First-principles data

MgRhSn2 (Cmcm) by DFT-r2SCAN => mean atomic volume 20 Å³/atom
monoclinic VOF3 (Pm) by r2SCAN+rVV10 => mean atomic volume 12 Å³/atom [experiment: VOF3 (P21/c): volume = 13.02 Å³/atom (183 K, diffraction)]
Sc3PaS6 (P21/m) by DFT-r2SCAN => mean atomic volume 20 Å³/atom
tetragonal Mg2PtGa8 (P4/mmm) by DFT-r2SCAN => mean atomic volume 18 Å³/atom
triclinic Ba2Cu3MgF14 (P-1) by DFT-r2SCAN => mean atomic volume 13 Å³/atom
monoclinic Mn3OF8 (Cc) by r2SCAN+U => mean atomic volume 12 Å³/atom
ScIr5Al4 (P4/mmm) by DFT-r2SCAN => mean atomic volume 14 Å³/atom
Zr4GeSb (P4/mcc) by DFT-r2SCAN => mean atomic volume 21 Å³/atom
monoclinic LaAuGa4 (P21/m) by DFT-r2SCAN => mean atomic volume 20 Å³/atom
orthorhombic Sc2Pd2Zn (Immm) by DFT-r2SCAN => mean atomic volume 18 Å³/atom
tetragonal HfTaCu (P4/nmm) by DFT-r2SCAN => mean atomic volume 17 Å³/atom
tetragonal CeNi9Si2 (I41/amd) by DFT-r2SCAN => mean atomic volume 12 Å³/atom